compound	space group	system	method	remark	result	measured
CaTaO3	Pm-3m	-	DFT (PBEsol)	-	mean atomic volume 12.7 Å³/atom	-
SnGe2Si3N8	Pm	5 GPa	DFT (PBEsol)	-	electron effective mass m* 0.38 m0	-
Ni4TiZrSi4	Cmmm	-	DFT (PBEsol)	-	formation energy from the elements -0.80 eV per atom	-
Mn3Co3Sn2	P-4m2	-	revTPSS	-	D(E) averaged from about 0.2 eV below to about 0.2 eV above E_F 0.877 states/eV per atom; spin polarization near the Fermi level -70.19 %; maximum local spin moment 3.088 Bohr magnetons	-
BaMn2Zn3	Cmcm	-	DFT (PBE)	-	net magnetization 1.11 μB per atom	-
NbW2CN2	P3m1	4 GPa	r2SCAN meta-GGA	-	D(E) averaged from about 0.4 eV below to about 0.4 eV above E_F 0.496 states/eV per atom	-
ZrGeSi2O8	C2	-	rigid-ion Morse (force field)	without LO-TO splitting	highest optical phonon frequency at Γ 1051 cm⁻¹	-
Pb2TaSnO6	P4/mmm	-	r2SCAN meta-GGA	-	D(E) averaged from about 0.2 eV below to about 0.2 eV above E_F 0.362 states/eV per atom	-
CuInSiO4	I212121	3 GPa	DFT-LDA	-	mean atomic volume 10.8 Å³/atom	-
NaLaHf2O6	Fm-3m	-	DFT-LDA	doubtful	directionally averaged hole effective mass (harmonic mean) 1.435 m0	-
Sn2Ge7C3	P3m1	-	r2SCAN+rVV10	-	D(E) averaged from about 0.4 eV below to about 0.4 eV above E_F 0.243 states/eV per atom	-
GeSiO4	P312	-	DFT (PBEsol)	-	mean atomic volume 16.6 Å³/atom	-
Fe7Co	Cmmm	-	DFT (PBEsol)	-	mean atomic volume 10.9 Å³/atom	-
CuRu2P2I2	F-43m	-	DFT (PBE)	-	mean atomic volume 21.4 Å³/atom	-
chromium trioxide (CrO3)	Ama2	-2.4% (001) biaxial strain	PBE+D3(BJ)	doubtful	directionally averaged hole effective mass (harmonic mean) 2.592 m0	-
InGaN2	P3m1	-	DFT (PBEsol)	-	mean atomic volume 13.4 Å³/atom	-
YScAlN3	Imm2	-	r2SCAN meta-GGA	-	directionally averaged hole effective mass (harmonic mean) 0.400 m0	-
ellisite (Tl3AsS3)	R3m	4 GPa	DFT (PBE)	-	mean atomic volume 24.9 Å³/atom	Tl3AsS3 (R3m) at ambient pressure: volume 26.41 Å³/atom (diffraction)
Sc2Se2Te	-	two-dimensional (2D) nanosheet	PBE+SOC	-	wavenumber of the lowest-lying optical phonon at the Brillouin zone centre (negative if imaginary) 55.51 cm⁻¹	-
Fe5Ni3	Cmmm	+2.4% (100) biaxial strain	DFT (PBE)	-	net magnetization 1.43 μB per atom	unstrained Fe0.625Ni0.375 (alloy): saturation moment per atom 1.914 μB (2 K, mean moment, mainly fcc)
HfWSi4	Amm2	-	MACE-MPA-0 (machine-learned potential)	-	mean atomic volume 15.0 Å³/atom	-
Cd2Sc2InGaO8	C2/m	-1% (010) biaxial strain	DFT (PBE)	-	unit cell dimension a 10.88 Å; unit-cell edge length b 6.482 Å; cell parameter along the c axis 6.335 Å; calculated density 5.642 g/cm3; mean NN distance 2.099 Å; shortest O–neighbor distance in the first coordination shell 2.043 Å	-
Ga2AlP2As	P3m1	-	DFT (PBE)	-	K_0 73 GPa	-
Ti2Nb2VN5	I4mm	-	PET-OMat-S (machine-learned potential)	-	Hill-averaged shear modulus G_H 98.22 GPa; polycrystalline Young's modulus (Hill) 263.0 GPa; elastic stiffness c11 468.4 GPa; elastic stiffness c12 232.9 GPa; elastic stiffness c13 142.8 GPa; elastic stiffness c33 478.5 GPa	-
SrCuO2	P4/mmm	at the lattice parameters of CaCuO2	MACE-MPA-0 (machine-learned potential)	-	Hill-averaged shear modulus G_H 96.20 GPa; polycrystalline Young's modulus (Hill) 247.6 GPa; elastic stiffness c11 358.3 GPa; elastic stiffness c12 162.1 GPa; elastic stiffness c13 115.8 GPa; elastic stiffness c33 271.0 GPa	-
Bi2Te3	R-3m	+2% biaxial strain in the (0001) plane, other dimensions held	PBE+D3(BJ)	doubtful: the gap is so narrow that the bands may be inverted	electron effective mass m* 0.09 m0	unstrained Bi2Te3 (tetradymite, R-3m): electron mass 0.58 m_e (density-of-states)
beta-Si3N4	P63/m	at 15 GPa	DFT (PBEsol)	-	directionally averaged hole effective mass (harmonic mean) 0.976 m0	-
ZrWSi4	P2	-	MACE-MPA-0 (machine-learned potential)	-	K_0 197 GPa	-
hexagonal diamond silicon	-	-	DFT (PBE)	-	wavenumber of the lowest-lying optical phonon at the Brillouin zone centre (negative if imaginary) 102.1 cm⁻¹	-
HfNiSi2	Pmma	3 GPa	DFT (PBE)	-	distance from silicon to the furthest atom in its first coordination sphere 2.750 Å; volumetric strain -2.124 %	-
MgCd3Zn4O8	Pm	-	DFT (PBEsol)	-	unit cell dimension a 5.822 Å; unit-cell edge length b 3.348 Å; cell parameter along the c axis 10.99 Å; calculated density 5.821 g/cm3; mean NN distance 2.015 Å; β (conventional cell) 90.05 deg	-
CdMg3S2Se2	Cmm2	-	DFT (PBE)	-	calculated energy band gap 2.22 eV	-